Crystal & Symmetry & System & Theory & Remark & Result & experiment \\
\hline
AgC$_{4}$NH$_{3}$I & P-1 & gallium-on-carbon substitution (GaC) (site 3 of 4), 1 in 16 & LDA & - & total magnetization of the cell 1 μB; maximum local spin moment 0.214 μB & - \\
AgPd$_{14}$Hf & P4/mmm & neutral palladium-site vacancy (VPd) (site 2 of 5), 32-atom cell, from the pure elements & AM05 & doubtful: it includes the strain energy of another functional's geometry & E$_{form}$ 1.48 eV & - \\
Sc2Cu2Sn & Cmmm & (110) surface, 11.8 Å film & r2SCAN & - & specific surface energy 1.55 J m-2 & - \\
Ag$_{7}$Co & Fmmm & - & r2SCAN & - & total magnetic moment per atom 0.25 Bohr magnetons per atom & - \\
MgZn2N2 & P-3m1 & (11-20) surface, 8.3 Å film & LDA & - & valence band maximum below the vacuum level 5.08 eV & - \\
SnMn$_{3}$N & Pm-3m & sulfur-on-nitrogen substitution (SN), 1 in 7 & LDA & doubtful: it includes the strain energy of another functional's geometry & energy of substitution 2.59 eV & - \\
NaFe2BiO6 & R3 & neutral Bi vacancy, 40-atom cell, from the pure elements & r²SCAN+rVV10 & doubtful: it includes the strain energy of another functional's geometry & E$_{form}$ 5.43 eV & - \\
K2MgSnTe4 & I-42m & (100) surface, 12.8 Å film & r2SCAN & - & specific surface energy 0.20 J m-2 & - \\
VNbLu$_{2}$O$_{8}$ & I-4m2 & - & MACE-MPA-0 (machine-learned potential) & - & VRH shear modulus G 39.73 GPa; isotropic Young's modulus in the Voigt–Reuss–Hill (VRH) scheme 109.2 GPa; highest Γ-point phonon frequency of the simulation cell 892.0 cm⁻¹; energy of mixing ΔE$_{mix}$ (reference states: LuVO$_{4}$ and LuNbO$_{4}$, both in space group I41/amd) 3.951 meV atom⁻¹; isotropic Poisson ratio (VRH) 0.374; longitudinal wave velocity of the polycrystalline aggregate 5.631 km/s & - \\
La$_{2}$RbCsO$_{4}$ & P-6m2 & - & r2SCAN & - & m$_{e}$* 0.64 m0 & - \\
PdVNb$_{6}$ & I4/mmm & tantalum-on-vanadium substitution (Ta$_{V}$), 1 in 4 & PBEsol & - & energy of substitution -0.20 eV & - \\
Zn$_{10}$Au$_{3}$PdY$_{2}$ & Cm & - & PET-MAD-S 1.6 (machine-learned potential) & - & formation energy from the elements -0.40 eV/atom & - \\
Ba2CaMgGe2 & Pmc21 & - & HSE06 & - & formation energy from the elements -0.59 eV/atom & - \\
CuCoTi$_{6}$ & I4/mmm & (100) face, 4.2 Å film & HSE06 & - & computed energy gap 0.00 eV & - \\
α-silicon nitride & P31c & - & DSH & - & computed widest DOS gap near the Fermi level E$_{F}$ 7.297 eV; computed electronic gap between occupied and empty levels 7.297 eV & optical gap = 5.6 eV (powder, diffuse reflectance edge) \\
Nb$_{5}$Ta$_{3}$ & P4/mmm & (110) face, 4.6 Å film & r²SCAN+D3(BJ)-ATM & - & workfunction 4.47 eV & - \\
Y4Ru2Ag & - & (0001) film, about 8 Å thick (on the ordered crystal's own axes), with La for the outermost Y & r2SCAN & - & workfunction 2.20 eV & - \\
Hg$_{4}$S$_{3}$Te & Pm & - & PET-MAD-S 1.6 (machine-learned potential) & - & volume 28.3 A^3/atom & - \\
CdZn3S2Se2 & Cm & (010) surface, 9.9 Å film & HSE06 & - & computed minimum direct energy gap 2.849 eV & - \\
ZrHfO & P3m1 & (11-20) face, 8.1 Å film & WC & - & workfunction 2.47 eV & - \\
ZnPdNbTi & P4mm & (110) face, 4.0 Å film & PBEsol & - & workfunction 4.09 eV & - \\
Ga$_{2}$Al$_{4}$PN$_{5}$ & C2 & - & GW (G0W0@PBE) & - & computed energy gap 1.15 eV & - \\
WMo$_{3}$Se$_{6}$S$_{2}$ & Cm & - & r²SCAN+D3(BJ) & - & volume 19.9 A^3/atom & - \\
GaIn$_{3}$As$_{3}$Sb & P1 & neutral interstitial arsenic (As$_{i}$), 32-atom cell, from the pure elements & PBEsol & - & E$_{form}$ 1.74 eV & - \\